First-principles data

When MnMo2Al3 (space group Cmmm) is calculated with HSE06 (remark: not the ground state), the computed band-gap energy is 0.00 eV.

When ordered In$_{0.5}$Al$_{0.5}$P (space group P3m1) ((0001) biaxial strain, ε = +1.5%) is calculated with DD-RSH-CAM, the computed band-gap energy is 2.23 eV. Experimentally, In0.5Al0.5P (zincblende random alloy, F-43m) has a smallest direct gap of 2.6 eV (film, low-temperature optical absorption).

When KTe (space group Pbam) (using the RbTe cell parameters) is calculated with HSE06, the computed band-gap energy is 1.46 eV.

We ran DD-r²SCANH+SOC on ZrSnPtS6 (space group Cm) and found that its computed band-gap energy is 1.96 eV.

When SrTa$_2$O$_6$ (space group C2/m) is calculated with HSE06, the computed band-gap energy is 5.81 eV. Experiment gives SrTa2O6 (orthorhombic, Pnma) a band gap of 4.4 eV.

When B$_3$P$_2$Sb (space group Imm2) (under uniaxial strain of +2.4% in the [100] direction) is calculated with DD-RSH-CAM, the computed band-gap energy is 1.15 eV.

We ran HSE06 on ordered Sc$_{0.25}$In$_{0.5}$Al$_{0.25}$N (space group Cmmm) (external pressure of 1.5 GPa) and found that its computed band-gap energy is 2.28 eV.

We ran LDA on Y$_2$Rh$_2$Sb (space group Immm) and found that its computed band-gap energy is 0.00 eV.